First-principles data

BaCa2GaO4F in I4/mcm by SevenNet-l3i5+D3(BJ) (machine-learned potential) (remark: without LO-TO splitting) -> maximum zone-center phonon frequency (no LO-TO splitting) 644 1/cm
Sc2In4Te3S5 in Pm by OFR2 -> N(E) within ~0.4 eV of EF 0.323 states/eV per atom
YLuH2O2S2 in Pm, (001)-plane biaxial strain: +2.4% by r2SCAN (remark: doubtful) -> refractive index at 193 nm 2.215
Pd3InSn2 in P6/mmm, P6/mmm ordered phase, 30% dissimilar pairs by BLYP (remark: doubtful: it includes the strain energy of another functional's geometry) -> formation enthalpy -0.26 eV atom⁻¹
BaIrGa2 in P63/mmc by PBEsol -> formation enthalpy -0.48 eV atom⁻¹
Mg5ZnSe5Te in P3 by PET-OMat-S (machine-learned potential) -> formation enthalpy -1.09 eV atom⁻¹
Ti2Al2C3 in C2/m, +6.75% [001]/[010] shear strain by SevenNet-0 (machine-learned potential) -> E_strain 14.84 meV per atom, shearing stress (τ) 6.009 GPa
CsNa2P in Pmmn by HSE06 -> formation enthalpy -0.31 eV atom⁻¹
Rb2SbSeCl5 in I4mm by PBEsol -> mean atomic volume 29.4 Å^3/atom
HfZrSeTe5 in Pm by r2SCAN+rVV10 -> calculated band gap Eg 0.00 eV
Cd6S2SeTe3 in Cm, (001)-plane biaxial strain: -1% by Stillinger-Weber (force field) -> E_strain 1.591 meV per atom, average of the two in-plane principal stresses (tension taken as positive) -0.864 GPa
Hg3Zn3SSe5 in P3m1, (0001)-plane biaxial strain: +2.4% by PBEsol -> calculated band gap Eg 0.00 eV
MnCo2Pt5Ni2 in P2/m by SevenNet-0 (machine-learned potential) -> formation enthalpy -0.13 eV atom⁻¹
Sr4Al6O12Te in I-43m by r2SCAN -> calculated lowest direct bandgap 3.372 eV
CClN in I4mm by PET-MAD-S 1.6+D3(BJ) (machine-learned potential) -> mean atomic volume 23.1 Å^3/atom [measured: CClN (Pmmn): volume 21.63 Å³/atom (diffraction)]
Al5Ga3N8 in C222, -1.5% uniaxial deformation along [100] by HSE06 -> distance from Ga to its farthest first-shell neighbor 2.122 Å, ⟨ε⊥⟩ 0.309 %
Cd2MgSe3 in Immm by r2SCAN -> formation enthalpy -0.90 eV atom⁻¹
L12 TiAl3 in Pm-3m, -3% uniaxial strain along [110], other dimensions held by PET-MAD-S 1.6 (machine-learned potential) -> lowest q = 0 optical phonon frequency ν_opt (minus sign if imaginary) 282.3 1/cm
Ta4MnRu in Pmmn by OFR2 (remark: doubtful: it includes the strain energy of another functional's geometry) -> formation enthalpy -0.21 eV atom⁻¹
CaRhP in P42/mmc by r2SCAN -> D_calc 4.188 g/cm³, average nearest-neighbor distance 2.392 Å, a-axis length 4.335 Å, c-axis length 7.340 Å, P-site bond length averaged over the 2 nearest neighbours 2.168 Å
Ba3As2P in P-62m by PET-OMat-S+D3(BJ) (machine-learned potential) -> Hill-averaged shear modulus GH 15.82 GPa, E_VRH 41.42 GPa, second-order elastic constant C11 52.00 GPa, second-order elastic constant C12 30.17 GPa, second-order elastic constant C13 26.62 GPa, second-order elastic constant C33 54.81 GPa
Nb6PdGa in P3 by PBEsol -> mean atomic volume 16.8 Å^3/atom
Ti2NbVSi4 in Pmmm, -4.5% biaxial strain in the (010) plane, other dimensions held by OFR2 -> N(E) within ~0.2 eV of EF 0.444 states/eV per atom, E_strain 91.38 meV per atom, average of the two in-plane principal stresses (tension taken as positive) -25.53 GPa
Sn2TiS4Se2 in P3m1 by HSE06+D3 -> D_calc 4.536 g/cm³, average nearest-neighbor distance 2.546 Å, a-axis length 3.629 Å, c-axis length 18.34 Å, Sn-site bond length averaged over the 6 nearest neighbours 2.602 Å
Co2PtNi2Al5 in P4mm, P4mm ordered phase, 27% dissimilar pairs by r2SCAN -> calculated band gap Eg 0.00 eV
Ta2PdSb3 in P-4m2 by r2SCAN -> formation enthalpy -0.13 eV atom⁻¹
tetragonal perovskite KMnF3 in I4/mcm, -3% uniaxial deformation along [001] by PBEsol+DMFT (remark: not the ground state) -> maximum PM-phase persistent d-shell moment 4.908 Bohr magnetons, maximum equal-time d-shell moment 4.917 Bohr magnetons
CoNi2Al3 in P4/mmm, on the lattice of CoNi2Ga3 by SevenNet-0 (machine-learned potential) -> bulk modulus B 153 GPa
Li2EuGeS4 in I-42m, -0.75% biaxial strain in the (100) plane by PET-OMat-S (machine-learned potential) -> E_strain 0.574 meV per atom, average of the two in-plane principal stresses (tension taken as positive) -0.602 GPa
TaW3S5Se3 in Cm by GFN1-xTB (tight binding) -> N(E) within ~0.4 eV of EF 0.414 states/eV per atom
Na4CdAs2 in R-3m, (0001)-plane biaxial strain: +2.4% by TASK -> calculated lowest direct bandgap 2.137 eV
CdS in P42/mnm by PBEsol -> mean atomic volume 26.1 Å^3/atom [measured: CdS (F-43m): volume 24.81 Å³/atom (diffraction)]